First-principles data

Crystal, Symmetry, System, Method, Remark, Result, experiment
BSe, R3̄m, -, rev-vdW-DF2, -, lowest zone-centre optic mode frequency (negative when imaginary) 126.3 cm-1; Tr(κL)/3 at 300 K 70.39 W/(m·K); κ_lat ⊥ c at 300 K 103.7 W/(m·K); lattice thermal conductivity κL along c at 300 K 3.678 W/(m·K); average κL at 300 K (isotopically pure) 143.5 W/(m·K), -
Ba₂TlSbO₆, I4/m, at 12 GPa, r²SCAN, -, lowest zone-centre optic mode frequency (negative when imaginary) 62.64 cm-1, -
Au₂TiAl, P4/mmm, -, GGA-PBEsol, -, enthalpy of formation -0.44 eV/atom, -
RuRh₂In, Fm3̄m, -, HSE, without LO-TO splitting, highest phonon wavenumber at q = 0 (without LO–TO splitting) 195 cm-1, -
ordered Ga₀.₈Al₀.₂P₀.₈Sb₀.₂, Imm2, "(001) in-plane biaxial strain of -3%, no out-of-plane cell relaxation", GGA-PBEsol, without LO-TO splitting, highest phonon wavenumber at q = 0 (without LO–TO splitting) 475 cm-1, -
CsZnI₃, Cmc2₁, -, LDA, -, Debye temperature from elastic constants 113.7 K, -
AlTe, R3̄m, -, AFQMC, -, energy of cohesion 3.490 eV/atom, -
Sc₅Nb₂O₁₂, C2/m, -1% (100) biaxial strain, r²SCAN, -, lowest zone-centre optic mode frequency (negative when imaginary) 98.15 cm-1, -
TmBi₂O₄Br, P4/mmm, +0.75% (001) biaxial strain, PBEsol+U, -, net spin moment 0.25 μB per atom, -
ZnB2GeO6, R-3, -, r²SCAN, -, conduction-band effective mass 0.60 m_0, -
zinc blende CdSe, -, -, PBEsol+D3(BJ), -, volume 27.2 A^3/atom, CdSe (P63mc): volume 28.05 Å³/atom (diffraction)
Hf₂GaN, P6₃/mmc, uniaxial strain ∥ [11̄00]: +1.5%, GAM, -, volume 15.7 A^3/atom, -
NbNi₂, Cmcm, -, r²SCAN, -, dimensionless electron–phonon coupling λel-ph 0.366; electronic mean free path at T = 300 K 6.886 nm, -
h-MgO, P6₃/mmc, at 4 GPa, r2SCAN0, -, computed Eg (direct) 6.352 eV, "MgO (rock-salt, Fm-3m) at ambient pressure: band gap 7.8 eV (approximate)"
CsLiTiF₆, P312, -, DSH, -, computed Eg (direct) 11.28 eV, -
LaYCo, Immm, "uniaxially strained by +1.6% along [100], zero transverse strain", optB88-vdW, -, average DOS within approximately ±0.2 eV of the Fermi level 0.985 states/eV per atom, -
Sn₆S₅Te, C2/m, -, SCAN, -, computed energy band gap 0.00 eV, -
TaNi₂Cu, I4̄m2, with the lattice vectors of ZrNi₂Cu, HSE, -, average DOS within approximately ±0.2 eV of the Fermi level 0.405 states/eV per atom; spin polarization around the Fermi energy 41.00 %; largest local magnetic moment (spin contribution) 0.333 Bohr magnetons, -
Ti₃Ir₂Pt, P4/mmm, -, PET-OMAD-S (machine-learned potential), -, lowest zone-centre optic mode frequency (negative when imaginary) 60.92 cm-1, -
ordered In₀.₅Ga₀.₅S₀.₅Se₀.₅, P3m1, +0.75% (0001) biaxial strain, rev-vdW-DF2, -, strain energy per atom 0.612 meV per atom; average in-plane stress (tensile positive) 0.602 GPa, -
InSnF₅, Immm, "(001) in-plane biaxial strain of +1.5%, no out-of-plane cell relaxation", r²SCAN, -, mean nearest-neighbour distance 2.061 angstrom; shortest bond length from F to its first coordination sphere 1.938 angstrom; distance from fluorine to the furthest atom in its first coordination sphere 2.091 angstrom, -
Na₂InSbI₆, R3, -, PET-OMAD-S (machine-learned potential), -, c44 6.33 GPa; Poisson's ratio νH in the Hill approximation 0.370; vL (polycrystal) 2.099 km/s; shear sound speed (polycrystalline) 0.954 km/s; Debye temperature from elastic constants 93.75 K, -
Ta₂MoC₂Si, I4mm, -, r²SCAN, -, average DOS within approximately ±0.2 eV of the Fermi level 0.466 states/eV per atom; polarization-averaged intraband plasma energy 4.151 eV; basal-plane Drude plasma energy ħω_p 4.989 eV; Drude ħω_p (c-axis component) 1.380 eV; direction-averaged ρλ 13.21 10⁻¹⁶ Ω m²; ab-plane ρ × λ 9.400 10⁻¹⁶ Ω m², -
Cu3Au-type VIr₃, -, -, GGA-PBEsol, -, c44 288.6 GPa; Poisson's ratio νH in the Hill approximation 0.231; vL (polycrystal) 5.932 km/s; shear sound speed (polycrystalline) 3.510 km/s; Debye temperature from elastic constants 484.0 K, -
Li₆Ag₂B, Fm3̄m, with the lattice vectors of Pd₆Ag₂B, r²SCAN, -, average DOS within approximately ±0.2 eV of the Fermi level 0.384 states/eV per atom, -
SrCaRh₃Mg, R3m, -, HSE, "doubtful: the average over energy may be far from the value at the Fermi level itself, and can even change the other way", average DOS within approximately ±0.4 eV of the Fermi level 0.409 states/eV per atom, -
CoCr₂SnO₆, R3, -, r²SCAN, -, largest local magnetic moment (spin contribution) 2.599 Bohr magnetons, -
TiMnRhSn, F4̄3m, -, HSE12, -, conduction-band effective mass 1.89 m_0, -
BaAuSn3, I4mm, -, HISS, -, volume 28.2 A^3/atom, "volume 27.75 Å³/atom (293 K, diffraction)"
CaGa2O4, Cmcm, -, r2SCAN+D3(BJ)-ATM, -, harmonic average of the effective mass of holes over crystal directions 1.226 m_0, -
Tl4AgBr3I2, C2/m, -, PET-MAD-S 1.6 (machine-learned potential), -, enthalpy of formation -0.87 eV/atom, -
ordered GaAs₀.₈Sb₀.₂, Cm, -, MACE-MPA-0 (machine-learned potential), -, Voigt–Reuss–Hill shear modulus 29.27 GPa; Young's modulus (Voigt–Reuss–Hill average) 74.90 GPa; Poisson's ratio νH in the Hill approximation 0.279; empirical Vickers hardness estimate 4.420 GPa; vL (polycrystal) 4.306 km/s; shear sound speed (polycrystalline) 2.382 km/s, -